| Crystal | Symmetry | System | Theory | Remark | Calculated energy band gap [eV] | expt. |
|---|---|---|---|---|---|---|
| TiNiSi<sub>2</sub> | - | (100)-oriented slab, about 8 Å thick (on the ordered crystal's own axes), with Ta for the outermost Ti | DFT (PBE) | - | 0.00 | - |
| AlIn2GaTe2Se2 | C2 | - | DFT (r2SCAN) | - | 0.00 | - |
| BaSr<sub>3</sub>F<sub>4</sub>I<sub>4</sub> | - | freestanding sheet | PBE0@PBE | - | 6.31 | - |
| CoNi<sub>2</sub>PdGe<sub>2</sub>Si<sub>2</sub> | Pm | - | DFT (PBEsol) | - | 0.00 | - |
| InTe | R3m | freestanding sheet, 3 layers | vdW-DF-cx | - | 0.72 | InTe (P63/mmc): band gap = 1.8 eV (film, 2 layers, scanning tunnelling spectroscopy) |
| TiSn<sub>2</sub>O<sub>6</sub> | C2 | - | DFT (PBEsol) | - | 2.71 | - |
| Li<sub>8</sub>Se<sub>3</sub>SO<sub>16</sub> | P1 | - | DFT (PBE) | - | 4.33 | - |
| In<sub>2</sub>GaP<sub>3</sub>(100) slab | I-4m2 | 8.1 Å film | HSE06@PBE | - | 1.85 | - |
| Si<sub>4</sub>C<sub>2</sub>SnGe | Pm | - | GFN1-xTB (tight binding) | - | 0.26 | - |
| CaF<sub>2</sub> | Fm-3m | - | HSE06@PBE | - | 9.54 | band gap = 12.6 eV |
| ordered Mg<sub>0.2</sub>Zn<sub>0.8</sub>S(100) slab | Imm2 | 7.6 Å film | HSE06@PBE | - | 3.78 | - |
| Mg3Zn2O5 | C2/m | (100) surface, 8.6 Å film | TPSS | - | 0.00 | - |
| ordered W<sub>0.25</sub>Mo<sub>0.75</sub>N | P-6m2 | - | DFT (PBEsol) | - | 0.00 | - |
| ZrBeSi(11-20) slab | P6<sub>3</sub>/mmc | 5.6 Å film | hybrid DFT (HSE06) | - | 0.00 | - |
| Sn<sub>2</sub>Pt<sub>2</sub>S<sub>7</sub>Se | Cm | - | r2SCAN+D3(BJ) | - | 1.23 | - |
| ZrSnSe<sub>4</sub>(110) slab | Imma | 8.2 Å film | MS2 | - | 0.59 | - |
| PbCdTe<sub>2</sub>(100) slab | Pmn2<sub>1</sub> | 6.8 Å film | DFT-LDA | - | 0.00 | - |
| SnO<sub>2</sub>(0001) slab | P3<sub>1</sub>21 | 12.8 Å film | HSE06@PBE | - | 2.98 | bulk SnO2 (phase not stated): band gap = 3.5 eV (before swift heavy ion irradiation) |
| EuAg5 | P6/mmm | - | DFT (r2SCAN) | - | 0.00 | - |
| C | R-3 | (10-11) surface, 13.4 Å film, hydrogen-capped | WC | - | 2.89 | bulk C (diamond, Fd-3m): band gap = 5.48 eV (298 K) |
| ScHf2ZrN | Cmcm | - | revTPSS | - | 0.00 | - |
| HgZnSSe | R3m | - | DFT (PBEsol) | doubtful | 0.23 | - |
| zinc-blende ZnS(110) slab | F-43m | 3.9 Å film | HSE06@PBE | - | 3.94 | bulk ZnS (sphalerite, F-43m): band gap = 3.6 eV |
| NaLi3B4O8 | P1 | - | hybrid DFT (HSE06) | - | 6.69 | - |